Simulation summary

SnPtS4 in P2/m, -2.25% biaxial strain in the (001) plane / GW (G0W0@PBE) / computed minimum direct band gap 1.669 eV
rhombohedral ordered Sn$_{0.5}$Ge$_{0.5}$Se in #166 / HSE06 hybrid DFT (remark: doubtful: the gap is so narrow that the bands may be crossed or inverted) / computed minimum direct band gap 0.086 eV
AlN in Fm-3m, -4.5% biaxial strain in the (110) plane / GW (G0W0@PBE) / computed minimum direct band gap 7.708 eV [lab value: AlN (F-43m): smallest direct gap 5.93 eV (film, spectroscopic ellipsometry)]
tetragonal Y$_3$Si$_6$N$_{11}$ in #100 / r2SCAN meta-GGA / computed minimum direct band gap 3.558 eV
rhombohedral ordered Sn$_{0.5}$Ge$_{2.5}$N$_4$ in #166, ε_[1-100] = +1%, uniaxial / HSE06@PBE / computed minimum direct band gap 2.092 eV
orthorhombic Pb$_2$TiSnO$_6$ in #38 / PBE0 / computed minimum direct band gap 4.126 eV
anatase TiO$_2$ in #141, at a pressure of 3 GPa / GFN1-xTB (tight binding) / computed minimum direct band gap 1.759 eV [lab value: TiO2 (anatase, I41/amd) at ambient pressure: smallest direct gap 3.5 eV]
tetragonal CdPbO$_2$ in #129 / r2SCAN meta-GGA / computed minimum direct band gap 1.907 eV
cubic diamond (C) / r2SCAN meta-GGA / computed minimum direct band gap 5.874 eV [lab value: smallest direct gap 7.2 eV (diamond, 298 K)]
hexagonal CaHgSnSe$_3$ in #174 / TASK / computed minimum direct band gap 1.700 eV
In2Ga3P5 in R3m, at 2 GPa / PBEsol0 / computed minimum direct band gap 2.360 eV [lab value: Ga0.6In0.4P (alloy, F-43m): optical gap 1.85 eV (continuous film 3-3.5 nm thick on GaP(111), ion-implanted and annealed, light absorption edge extrapolation)]
cubic PbZrO3 in Pm-3m, started as Pmmm / HSE06@PBE / computed minimum direct band gap 3.495 eV